Simulation summary

According to DFT-PBEsol, monoclinic Co₂Ni₃Pd₃ in #10 (uniaxial strain ε = -1% along [010]) has a volume per atom of 12 Å³/atom.

According to PET-OMat-S (machine-learned potential), rhombohedral Cd₃ZnS₃Se in #160 has a volume per atom of 20 Å³/atom.

At the DFT (r2SCAN) level, monoclinic Pb₃Sn₃S₄Se₂ in #12 shows a volume per atom of 27 Å³/atom.

At the vdW-DF2 level, monoclinic Cu₂HgPbS₃Se in #8 shows a volume per atom of 26 Å³/atom.

According to PET-OMat-S+D3(BJ) (machine-learned potential), monoclinic C₆H₆IP in #11 has a volume per atom of 13 Å³/atom.

At the SOGGA level, cubic Y₄P₃Bi in #221 (under an applied pressure of 1 GPa) shows a volume per atom of 24 Å³/atom.

According to DFT (r2SCAN), ScTe2 in Immm has a volume per atom of 28 Å³/atom.

At the PET-OMAD-S+D3(BJ) (machine-learned potential) level, monoclinic C₂ZnN₂Te₂ in #12 (under an applied pressure of 0.5 GPa) shows a volume per atom of 20 Å³/atom.

At the DFT (LDA) level, tetragonal LuScRh₂Te₂ in #115 shows a volume per atom of 20 Å³/atom.

At the SevenNet-l3i5 (machine-learned potential) level, orthorhombic Nb₁₂InAl₃ in #47 shows a volume per atom of 18 Å³/atom.

At the PET-OMAD-S (machine-learned potential) level, monoclinic Hg₂PbBi₅ in #8 shows a volume per atom of 29 Å³/atom.

At the DFT (r2SCAN) level, Hf2InC MAX phase in P63/mmc shows a volume per atom of 18 Å³/atom.

At the DFT (r2SCAN) level, rhombohedral V₇Cr₆ in #166 ((0001)-plane biaxial strain: +3%) shows a volume per atom of 13 Å³/atom.

At the rev-vdW-DF2 level, hexagonal PbS in #186 ((0001)-plane biaxial strain: +2%) shows a volume per atom of 30 Å³/atom. When unstrained PbS (Fm-3m) is measured, the volume is 25.98 Å³/atom (200 K, diffraction).

According to SevenNet-l3i5 (machine-learned potential), tetragonal Fe₄Pt₆CoNi in #123 (under an applied pressure of 4 GPa) has a volume per atom of 13 Å³/atom.

At the PET-OMat-S (machine-learned potential) level, rhombohedral Ti₈SiC₃ in #166 ((10-10)-plane biaxial strain: -1.2%) shows a volume per atom of 15 Å³/atom.

According to DFT-PBEsol, tetragonal Pd₂AgSn in #123 has a volume per atom of 16 Å³/atom.

At the PET-OMat-S (machine-learned potential) level, hexagonal Ni₂SnSb in #187 ((11-20)-plane biaxial strain: +0.75%) shows a volume per atom of 17 Å³/atom.

According to DFT-PBEsol, cubic TiMo₄In in #216 has a volume per atom of 17 Å³/atom.

At the DFT (LDA) level, tetragonal Ti₄RuAu in #123 (uniaxial strain ε = +3.6% along [001]) shows a volume per atom of 15 Å³/atom.

According to SOGGA, Ti3TaC3 in Cmcm has a volume per atom of 11 Å³/atom.

At the MACE-MPA-0 (machine-learned potential) level, HfCo2NiGe2 in P-4m2 shows a volume per atom of 14 Å³/atom.

According to HSE12, Ru7Co in Fm-3m has a volume per atom of 13 Å³/atom.

At the HSE06+D3 level, monoclinic C₄H₉NO₄Se in #7 (under an applied pressure of 3 GPa) shows a volume per atom of 9 Å³/atom.